Calculated properties

Task: estimate the HSE result for VCu8 (I4/mmm) (remark: not the ground state).
Answer: density of states within about 0.4 eV of the Fermi level 0.281 states/eV per atom, spin polarisation near the Fermi level 5.99 % and largest spin moment on one atom 2.360 μB

Task: estimate the HSE result for lutetium on the yttrium site in YPtSi (Pnma) (1 out of 8).
Answer: density of states within about 0.4 eV of the Fermi level 0.306 states/eV per atom

Q: What does r²SCAN+SOC give for In4GaAlSb6 (Pmm2) (remark: doubtful)?
A: The density of states within about 0.4 eV of the Fermi level is 0.432 states/eV per atom.

As measured, Ni (Fm-3m) has an ordered moment of 0.62 μB (for Ni, neutron scattering).
Task: estimate the r²SCAN+rVV10 result for hexagonal close-packed Ni.
Answer: density of states within about 0.4 eV of the Fermi level 1.405 states/eV per atom, spin polarisation near the Fermi level -78.20 % and largest spin moment on one atom 0.720 μB

Task: estimate the HSE result for CdGaBiTe (Cm).
Answer: density of states within about 0.4 eV of the Fermi level 0.048 states/eV per atom

Task: estimate the GGA-PBEsol result for a neutral missing nickel atom (9-fold site) in ScNiAl (P31m) (27-atom supercell).
Answer: density of states within about 0.4 eV of the Fermi level 0.710 states/eV per atom

Q: What does HSE12 give for aluminum on the tin site (site 1 of 3) in Ba2MgAg3Sn4 (C222) (1 out of 12)?
A: The density of states within about 0.4 eV of the Fermi level is 0.338 states/eV per atom.

Task: estimate the r²SCAN result for ZrPtPd2 (P4/mmm) (remark: doubtful: the average over energy may be far from the value at the Fermi level itself, and can even change the other way).
Answer: density of states within about 0.4 eV of the Fermi level 0.457 states/eV per atom

Task: estimate the r²SCAN+SOC result for a neutral missing gold atom in AuCu3 (I4/mmm) (32-atom supercell).
Answer: density of states within about 0.4 eV of the Fermi level 0.296 states/eV per atom

Q: What does rMS-RPBEl give for CuSbSnS4 (Imma)?
A: The density of states within about 0.4 eV of the Fermi level is 0.224 states/eV per atom.

Task: estimate the rev-vdW-DF2 result for a neutral missing vanadium atom (site 3 of 3) in V5Al2C3 (R-3m) (40-atom supercell).
Answer: density of states within about 0.4 eV of the Fermi level 0.478 states/eV per atom

Task: estimate the r²SCAN result for neutral iron on the nickel site in FePt4Ni4 (I4/mmm) (27-atom supercell).
Answer: density of states within about 0.4 eV of the Fermi level 0.667 states/eV per atom, spin polarisation near the Fermi level -50.04 %, net spin moment of the cell 26.35 μB and largest spin moment on one atom 3.362 μB

Task: estimate the HISS result for In substituting for Pd (11-fold site) in Pd2Ge (P31m) (1 in 18).
Answer: density of states within about 0.4 eV of the Fermi level 0.160 states/eV per atom

Q: What does HSE give for Cu3Sn2Bi (P63/mmc)?
A: The density of states within about 0.4 eV of the Fermi level is 0.350 states/eV per atom.

Task: estimate the rev-vdW-DF2 result for calcium on the magnesium site (13-fold site) in Mg5Pd2Cu (Pbam) (1 out of 20).
Answer: density of states within about 0.4 eV of the Fermi level 0.329 states/eV per atom

Task: estimate the r²SCAN+SOC result for pyrite-type PdSe2.
Answer: density of states within about 0.4 eV of the Fermi level 0.556 states/eV per atom

Task: estimate the GGA-PBEsol result for a neutral missing nitrogen atom (site 3 of 3) in Ti2W3C2N3 (P3m1) (40-atom supercell) (remark: doubtful: the average over energy may be far from the value at the Fermi level itself, and can even change the other way).
Answer: density of states within about 0.4 eV of the Fermi level 0.458 states/eV per atom

Q: What does optB86b-vdW give for Sc3Rh2In4 (P-6)?
A: The density of states within about 0.4 eV of the Fermi level is 0.568 states/eV per atom.

Q: What does GGA-PBEsol give for platinum on the nickel site in NiAg2CuO4 (P2/m) (1 out of 4)?
A: The density of states within about 0.4 eV of the Fermi level is 0.502 states/eV per atom, the spin polarisation near the Fermi level is -14.96 %, the net spin moment of the cell is 2.696 μB and the largest spin moment on one atom is 0.453 μB.

Task: estimate the r²SCAN+SOC result for niobium on the tantalum site in Ti3TaRu2 (P4/mmm) (1 out of 4).
Answer: density of states within about 0.4 eV of the Fermi level 0.611 states/eV per atom

Task: estimate the r²SCAN+SOC result for Sb substituting for Al in theta-Al2Cu (I4/mcm) (3.12% Sb).
Answer: density of states within about 0.4 eV of the Fermi level 0.291 states/eV per atom

Q: What does optB88-vdW give for S substituting for Se (next to 1 Ir and 2 Sn) in IrSnSe4 (C2/m) (1 in 24)?
A: The density of states within about 0.4 eV of the Fermi level is 0.605 states/eV per atom.

Q: What does HSE12s give for neutral gallium on the rhodium site in YRhGa (Pnma) (24-atom supercell)?
A: The density of states within about 0.4 eV of the Fermi level is 0.429 states/eV per atom.

Task: estimate the GGA-PBEsol result for La2PAs (P4/mmm).
Answer: density of states within about 0.4 eV of the Fermi level 0.177 states/eV per atom